DFT-LDA gives a carbon dopant on a nitrogen site (C(N)) (site 2 of 4) in GeSi₂N₄ (space group P2₁/m) (1 in every 16 substituted) a ΔE_sub of 4.28 eV.

PBE+D3(BJ) gives neutral tungsten on the tantalum site (W(Ta)) in WTaS₂Se₂ (space group P6̄m2) (24-atom cell, μ_i = μ_i(pure element)) a formation energy E_f of 0.56 eV.

SevenNet-l3i5 (machine-learned potential) predicts that AgPb (space group Pm3̄m) has a ΔE_mix vs. Im3̄m Pb and Im3̄m Ag of 67.46 meV atom⁻¹.

DFT (PBE) predicts that a neutral vacancy on the tellurium sublattice (V(Te)) in Cd₄S₂SeTe (space group R3m) (32-atom cell, μ_i = μ_i(pure element)) (remark: doubtful: it includes the strain energy of another functional's geometry) has a formation energy E_f of 1.06 eV.

RPBE gives L12 Ni₃In a net spin moment of 0.18 μ_B/atom.

rev-vdW-DF2 gives a sheet of indium(I) iodide (space group Cmcm) (number of layers: 1) a cleaving energy of 0.35 J m-2.

DFT (PBEsol) predicts that CaFe₂PAs(100) surface (space group I4mm) (5.8 Å thick film) (remark: doubtful) has an average distance from each atom to its closest neighbor of 2.336 Å, a film thickness measured between the outermost atomic centers of 4.098 Å and a shortest nearest-neighbor distance of 2.093 Å.

PBEsol+D3(BJ) gives rutile germanium oxide (space group P4₂/mnm) (remark: doubtful: it includes the strain energy of another functional's geometry) an E_form of -1.68 eV per atom. Measurements on it find a formation enthalpy of -580 kJ/mol (α, tetragonal).

DFT-LDA gives a tin dopant on a gallium site (Sn(Ga)) in GaAl₂N₃ (space group P3m1) (1 in every 4 substituted) a calculated largest eigenvalue gap in the neighborhood of the Fermi level of 2.465 eV and a calculated E_LUMO − E_HOMO of 0.000 eV. When GaAl2N3 (alloy, P63mc) is measured, the band gap is 4.87 eV (film, optical transmittance and reflectance).

PET-OMat-S (machine-learned potential) predicts that Mn₃InC (space group Pm3̄m) has an isotropic aggregate V_P of 4.856 km/s, a transverse acoustic velocity v_T in polycrystalline form of 2.701 km/s and a Θ_D (elastic) of 390.9 K.

PET-MAD-S 1.6 (machine-learned potential) gives the (001) surface of epsilon-Ti2N (space group P42/mnm) (7.5 Å film) a surface energy per unit area of 2.94 J m-2.

rev-vdW-DF2 predicts that a sheet of iron(II) chloride (space group R3̄m) (3 layers thick) has a vacuum work function of 5.69 eV.